Calculated properties

DD-RSH-CAM gives gold on the silver site (Au_Ag) in Ag2LiRbBr4 (#23) (1 in 8) a calculated largest gap near E_F of 4.204 eV and a calculated highest occupied to lowest unoccupied eigenvalue gap of 4.204 eV.
r²SCAN0 gives Zn2CdSeTe2 (#119) a calculated largest gap near E_F of 2.789 eV and a calculated highest occupied to lowest unoccupied eigenvalue gap of 2.789 eV.
RS-DDH predicts that BiSnCuSe3 (#11) has a calculated largest gap near E_F of 0.855 eV and a calculated highest occupied to lowest unoccupied eigenvalue gap of 0.855 eV.
HSE06 predicts that VIn2ZnO6 (#1) (remark: doubtful) has a calculated largest gap near E_F of 2.900 eV.
HSE12 predicts that N substituting for O (4-fold site) in BaCaRu2O8 (P-1) (1 in 24) has a calculated largest gap near E_F of 2.475 eV, a calculated highest occupied to lowest unoccupied eigenvalue gap of 2.475 eV, a net spin magnetic moment per cell of 11 μ_B and a largest local spin magnetic moment μ_spin of 0.970 μ_B.
M06-SX predicts that cesium hexachlororuthenate(IV) (#225) (remark: doubtful) has a calculated largest gap near E_F of 2.103 eV.
GAM predicts that Sn2Ge2Si3 (#1) has a calculated largest gap near E_F of 0.333 eV and a calculated highest occupied to lowest unoccupied eigenvalue gap of 0.333 eV.
PBEsol predicts that ZrFe2O5 (#63) has a calculated largest gap near E_F of 0.477 eV and a calculated highest occupied to lowest unoccupied eigenvalue gap of 0.477 eV.
HSE06 gives Ge substituting for Sn in SnHgS2 (P-3m1) (1 in 9) a calculated largest gap near E_F of 0.355 eV and a calculated highest occupied to lowest unoccupied eigenvalue gap of 0.355 eV.
LDA predicts that neutral antisite iodine on the copper sublattice (I_Cu) in ZnCu2I4 (#121) (35-atom cell) has a calculated largest gap near E_F of 0.882 eV and a calculated highest occupied to lowest unoccupied eigenvalue gap of 0.882 eV. In experiments on ZnCu2I4 (I-42m), the band gap is 3.1 eV (film, optical absorption).
LDA predicts that palladium on the germanium site (Pd_Ge) in orthorhombic perovskite zinc metagermanate (1 in 8) has a calculated largest gap near E_F of 1.667 eV and a calculated highest occupied to lowest unoccupied eigenvalue gap of 1.667 eV.
HSE06 gives Se substituting for S in Ba2SH2 (P-3m1) (1 in 6) a calculated largest gap near E_F of 3.033 eV and a calculated highest occupied to lowest unoccupied eigenvalue gap of 3.033 eV.
PBEsol predicts that ilmenite-type lithium niobate (#148) has a calculated largest gap near E_F of 3.956 eV and a calculated highest occupied to lowest unoccupied eigenvalue gap of 3.956 eV. In the lab, LiNbO3 (R3c) shows an optical gap of 3.7 eV (single crystal).
HSE06 gives platinum on the copper site (Pt_Cu) (site 2 of 2) in kesterite CZTS (1 in 8) a calculated largest gap near E_F of 0.580 eV and a calculated highest occupied to lowest unoccupied eigenvalue gap of 0.000 eV.
HSE06 predicts that Sc2Ba2O5 (#46) has a calculated largest gap near E_F of 4.207 eV and a calculated highest occupied to lowest unoccupied eigenvalue gap of 4.207 eV.
HSEsol predicts that Ni substituting for Al in Sr3Al2As4 (C2/c) (1 in 8) (remark: doubtful) has a calculated largest gap near E_F of 0.436 eV.